HSE06 run on NbWHSe4 (P-6m2) finished: calculated least direct gap = 1.77 eV
HSE06 run on SnGeS2 (Pmn2_1) finished: calculated least direct gap = 1.80 eV
HSE06 run on TlCNO (Ima2) finished: calculated least direct gap = 3.29 eV
HSE06 run on Rb2MgGeCl6 (R-3) finished: calculated least direct gap = 4.42 eV
HSE06 run on MgWN2 (P6_3/mmc) finished: calculated least direct gap = 2.42 eV
HSE06 run on Cs3AgSi4 (Pmmn) finished: calculated least direct gap = 1.83 eV
HSE06 run on zircon-type YPO4 finished: calculated least direct gap = 8.04 eV [experiment: optical gap = 8.55 eV (powder, 7 K, exciton peak in VUV luminescence excitation spectrum)]
HSE06 run on GeCN2 (R-3m) finished: calculated least direct gap = 2.60 eV
HSE06 run on BaSbO3 (Fm-3m) finished: calculated least direct gap = 2.70 eV, calculated band gap with spin-orbit coupling = 1.45 eV [experiment: smallest direct gap = 2.54 eV (breathing-distorted cubic perovskite, powder, 300 K, diffuse reflectance spectroscopy)]
r2SCAN run on Cs2Te3 (Cmc2_1) finished: calculated least direct gap = 0.92 eV
r2SCAN+rVV10 run on berlinite (AlPO4) (P3121) finished: calculated least direct gap = 6.61 eV
HSE06 run on TlIClF (P2_1/m) finished: calculated least direct gap = 3.23 eV
HSE06 run on BiGeSbSe4 (R3m) finished: calculated least direct gap = 0.63 eV
r2SCAN+rVV10 run on K3Au3P2 (R-3m) finished: calculated least direct gap = 1.29 eV
HSE06 run on MgSc2O4 (Imma) finished: calculated least direct gap = 6.15 eV
HSE06 run on Tl2PbSiS4 (Cm) finished: calculated least direct gap = 1.89 eV
HSE06 run on ZnAl2Te4 (I-4) finished: calculated least direct gap = 2.53 eV, calculated band gap with spin-orbit coupling = 2.23 eV
HSE06 run on Cs2S2O6 (P6_3mc) finished: calculated least direct gap = 6.96 eV
r2SCAN+rVV10 run on CsCuCd3S4 (P3m1) finished: calculated least direct gap = 0.06 eV
HSE06 run on Sr2SnSe4 (Fd-3m) finished: calculated least direct gap = 0.67 eV
HSE06 run on KLuS2 (R-3m) finished: calculated least direct gap = 4.25 eV
HSE06 run on Bi(CO3)F (Fdd2) finished: calculated least direct gap = 6.09 eV, calculated band gap with spin-orbit coupling = 5.18 eV, density = 3.63 g/cm³, energy above competing phases = 67 meV/atom
HSE06 run on TlSbO3 (R-3) finished: calculated least direct gap = 3.81 eV, density = 6.05 g/cm³
HSE06 run on BiTaO4 (P2/c) finished: calculated least direct gap = 3.97 eV, density = 9.44 g/cm³ [experiment: BiTaO4 (P-1): band gap = 2.77 eV (powder, UV-visible diffuse reflectance); BiTaO4 (phase not stated): density = 9.149 g/cm³ (from XRD lattice parameters)]
HSE06 run on CaYAlO4 (I4mm) finished: calculated least direct gap = 5.75 eV
HSE06 run on K3AcI6 (R-3) finished: calculated least direct gap = 5.17 eV
HSE06 run on PbGeTeO6 (P312) finished: calculated least direct gap = 3.87 eV
HSE06 run on NaScO2 (Cmme) finished: calculated least direct gap = 5.51 eV
HSE06 run on CoSbS (P2_13) finished: calculated least direct gap = 1.58 eV [experiment: CoSbS (Pbca): optical gap = 0.62 eV (roughly, below 200 K, by extrapolating the optical absorption edge, on a single crystal)]
HSE06 run on BiGeSbO6 (P312) finished: calculated least direct gap = 4.23 eV, density = 7.26 g/cm³, energy above competing phases = -8 meV/atom
HSE06 run on Ba2WO5 (P4mm) finished: calculated least direct gap = 4.72 eV [experiment: Ba2WO5 (Pnma): band gap = 3.9 eV (powder, UV-vis diffuse reflectance)]
HSE06 run on RaZrO3 (Pm-3m) finished: calculated least direct gap = 4.85 eV